Calculations on Tl3VO4 [Imm2] (-0.75% uniaxial strain along [100]) with MN12-SX yield a calculated smallest direct gap of 3.756 eV.

With PET-MAD-S 1.6 (machine-learned potential), we obtain for HfTaCu [P4/nmm] an elastic constant C44 of 64.30 GPa, a Poisson's ratio (Hill average) of 0.340, a longitudinal speed of sound in a polycrystal of 3.744 km/s, a transverse speed of sound in a polycrystal of 1.842 km/s and an elastic Debye temperature of 239.0 K.

With GW (G0W0 from r²SCAN), we obtain for Sc4ZnP4S [R3m] a calculated smallest direct gap of 2.304 eV.

Calculations on InAl6Sb3As4 [C2/m] with PET-MAD-S 1.6 (machine-learned potential) yield a lowest optical phonon at the zone centre (negative if imaginary) of 38.99 cm⁻¹.

Calculations on Mo2VP3 [R32] with DFT-LDA yield a formation energy of -0.84 eV per atom.

In the lab, SiC (3C, F-43m) at ambient pressure shows a smallest direct gap of 5.8 eV (X5v-X1c critical point transition, assigned with band calculation, reflectivity). Calculations on SiC [P-6m2] (under 2 GPa) with LDA (VWN) yield a calculated smallest direct gap of 1.821 eV.

With HSE, we obtain for PbRaSe2 [R-3m] a volume of 34.4 Å³ per atom.

With GFN1-xTB (tight binding), we obtain for ordered Sn0.5Ge0.5 [Imm2] (shear strain of +1.12% between the [010] and [100] directions) (remark: without LO-TO splitting) a highest zone-center phonon of 255 cm⁻¹.

Calculations on InGa2AlO6 [R-3] with HLE16 (remark: doubtful) yield a hole mass (harmonic mean over directions) of 3.341 m_e.

With r²SCAN, we obtain for CdRb2GeS4 [I-4] (remark: without LO-TO splitting) a highest zone-center phonon of 380 cm⁻¹.

Calculations on Ce3FeN [Pm-3m] with r²SCAN (remark: not the ground state; doubtful) yield a formation energy of -0.39 eV per atom.

Calculations on Ni3W [I4/mmm] (under 5 GPa) with WC yield a density of states within about 0.2 eV of the Fermi level of 0.664 states/eV per atom and a mean Fermi velocity of 3.197 10⁵ m/s.

With LAK, we obtain for Ti2Ni5Pd [C222] a density of states within about 0.4 eV of the Fermi level of 0.875 states/eV per atom.

With r²SCAN, we obtain for AuNaS [Cmcm] a volume of 23.2 Å³ per atom.

With r²SCAN, we obtain for Al2TiIn3Sb6 [Pmm2] (remark: doubtful: the cell isn't fully relaxed) a formation energy of -0.18 eV per atom.

With HISS, we obtain for Au3Pt [P4/mmm] a calculated band gap of 0.00 eV.

Calculations on Cu3Ag2 [R-3m] with GGA-PBEsol yield a phonon-limited resistivity at 300 K of 4.3 μΩ cm.

Calculations on trigonal silver fulminate (AgNCO) [R-3] (at 12 GPa) with r²SCAN (remark: without LO-TO splitting) yield a highest zone-center phonon of 2239 cm⁻¹.

Calculations on spinel In2CdO4 (ε = +1% along [001], all other strain components zero) with HSE yield a lowest optical phonon at the zone centre (negative if imaginary) of 90.21 cm⁻¹.

Calculations on Sn4SSeTe2 [Pm] (on the lattice of Ge4SSeTe2) with r²SCAN+rVV10 yield a mean distance to the nearest neighbour of 2.713 Å and a mean distance from the Sn site to its first shell of neighbours of 2.765 Å.

Calculations on Sr2SnAgN [P4/mmm] with GGA-PBEsol yield a formation energy of -0.33 eV per atom.

With GGA-PBEsol, we obtain for ordered Sn0.25Si0.75 [Cmcm] (-2.25% (100) biaxial strain) a calculated band gap of 0.00 eV.

Calculations on ordered K2Se0.5S2.5 [Cm] with TM yield a hole mass (harmonic mean over directions) of 2.163 m_e.

With HSE, we obtain for HfAuZn2 [F-43m] a formation energy of -0.30 eV per atom.

Experiment gives FeCuSb (P4/nmm) a saturation moment per atom of 0.5667 μB (polycrystal, 2 K, SQUID magnetometry). Calculations on FeCuSb [P4/nmm] with GGA-PBEsol yield a magnetic moment of 0.74 μB per atom.

Calculations on Ba2LaAuO6 [Fm-3m] with HLE16 (remark: doubtful) yield an electron effective mass of 0.60 electron masses.

Calculations on Cu5Ir [R32] with TM yield a density of states within about 0.2 eV of the Fermi level of 0.479 states/eV per atom.

Calculations on Tl3Bi3Se2STe3 [Cm] with OFR2 yield a formation energy of -0.40 eV per atom.

With r²SCAN, we obtain for Sn2CdSrO6 [R3] a lowest optical phonon at the zone centre (negative if imaginary) of 91.73 cm⁻¹, a mean electronic relative permittivity of 4.278, a long-wavelength refractive index (mean over directions) of 2.068 and a birefringence (extraordinary less ordinary index) of -0.037.

With OFR2, we obtain for Nb2Si3C5 [R3m] a calculated band gap of 0.00 eV.

With r²SCAN, we obtain for Na2RbBN2 [I4/mmm] a formation energy of -0.69 eV per atom.

Calculations on Sc4PSe3 [Pm-3m] (+1% (111) biaxial strain) with GGA-PBEsol (remark: without LO-TO splitting) yield a highest zone-center phonon of 289 cm⁻¹.